## PdPtS$_{2}$Se$_{2}$ (P2$_{1}$/c, monoclinic)
DFT-PBE results
electron effective mass m*: 0.62 m_0

## Mg$_{7}$SeTe$_{6}$ (R-3m, rhombohedral), neutral $\mathrm{Va_{Mg}}$ center (site 4 of 4), 42-atom supercell
DFT-PBE results
calculated width of the largest electronic gap close to E$_{F}$: 0.391 eV
calculated E$_{gap}$ (HOMO-LUMO): 0.000 eV

## dimanganese antimonide (100) surface (P4/nmm, tetragonal), 9.7-Å-thick slab
DFT-PBEsol results
remark: not the ground state
workfunction: 4.27 eV

## rhombohedral LaGaO3 (R-3c), (11-20) surface, 5.6 Å film
revPBE+D3(BJ) results
EA: 2.76 eV

## SiC2 (P-3m1), (11-20) surface, 4.4 Å film
DFT-PBEsol results
VBM depth below vacuum: 4.79 eV

## 9R-zinc(II) sulfide (11-20) surface, 5.6-Å-thick slab
DFT (LDA) results
mean nearest-neighbour distance: 2.239 Å
geometric slab thickness excluding atomic radii: 4.019 Å
shortest interatomic distance: 2.212 Å

## B27-titanium monoboride (001) surface, 4.5-Å-thick slab
DFT-PBE results
electronic DOS in a window of about ±0.2 eV centered on the Fermi energy: 0.983 states/eV per atom

## aluminium nitride (Fm-3m, cubic)
DFT (LDA) results
longitudinal sound velocity v$_{l}$ (polycrystalline): 11.99 km s⁻¹
transverse elastic wave velocity in the polycrystal: 7.738 km s⁻¹
θ$_{D}$ from elastic constants: 1259 K
expt.: AlN (P63mc): Debye temperature 950 K; AlN (wurtzite, P63mc): longitudinal speed of sound 10127 m/s, transverse speed of sound 6333 m/s

## tetragonal zirconium oxide sulfide (P4/nmm, tetragonal), neutral $\mathrm{O_{i}}$ center, 24-site supercell, all Δμ = 0 relative to the elemental phases
DFT (r2SCAN) results
defect formation enthalpy ΔH$_{f}$: -0.22 eV

## O3-potassium chromium disulfide (11-20) surface, 5.4-Å-thick slab
DFT-PBEsol results
workfunction: 3.17 eV

## wurtzite InN (P63mc), (10-10) surface, 6.2 Å film
DFT-PBEsol results
VBM depth below vacuum: 5.37 eV

## Ca$_{2}$HfO$_{6}$Ru (I4/m, tetragonal)
DFT-PBEsol results
enthalpy of formation: -2.64 eV/atom

## bismuth triselenide, neutral $\mathrm{Va_{Bi}}$ center in a sheet, 35-atom supercell
HSEsol results
remark: doubtful
VBM depth below vacuum: 6.58 eV

## CaZnF4 (C2/c), neutral Cu interstitial, 24-atom cell
DFT (r2SCAN) results
largest displacement of a host atom: 0.859 Å

## C$_{2}$SiTa (11-20) surface (R3m, rhombohedral), 4.8-Å-thick slab
DFT-PBEsol results
mean nearest-neighbour distance: 1.888 Å
geometric slab thickness excluding atomic radii: 3.369 Å
shortest interatomic distance: 1.812 Å

## Hf5GaSn3 (P63/mcm), Ti substituting for Hf (8-fold site), 1 in 20
DFT-PBE results
electronic DOS in a window of about ±0.4 eV centered on the Fermi energy: 0.559 states/eV per atom

## CSi$_{3}$ (11-20) surface (P3m1, trigonal), 6.8-Å-thick slab
DFT-PBEsol results
workfunction: 4.69 eV

## Al$_{2}$AsP (R3m, rhombohedral)
DFT (r2SCAN) results
electron effective mass m*: 0.32 m_0

## Ni$_{2}$Pd (P-3m1, trigonal)
DFT-PBE results
remark: doubtful
electronic DOS in a window of about ±0.2 eV centered on the Fermi energy: 1.693 states/eV per atom

## C54-titanium disilicide (010) surface, 4.1-Å-thick slab
PET-OMAD-S (machine-learned potential) results
surface energy σ: 2.26 J/m^2

## rocksalt tin monoarsenide
DFT (r2SCAN) results
Poisson's ratio (Voigt–Reuss–Hill average): 0.285
longitudinal sound velocity v$_{l}$ (polycrystalline): 4.231 km s⁻¹
transverse elastic wave velocity in the polycrystal: 2.320 km s⁻¹
θ$_{D}$ from elastic constants: 267.7 K
expt.: Debye temperature 204 K (single crystal, calorimetric, T^3 term of low-temperature specific heat)

## BrPV (P6$_{3}$mc, hexagonal), isolated sheet, 1-layer slab
DFT (LDA) results
remark: doubtful
workfunction: 5.40 eV

## SSe$_{5}$Sn$_{3}$ (Cm, monoclinic), isolated sheet, 1-layer slab
PBE+D3(BJ) results
enthalpy of formation: -0.30 eV/atom

## BGaNSb (P3m1, trigonal)
DFT-PBEsol results
electronic DOS in a window of about ±0.4 eV centered on the Fermi energy: 0.154 states/eV per atom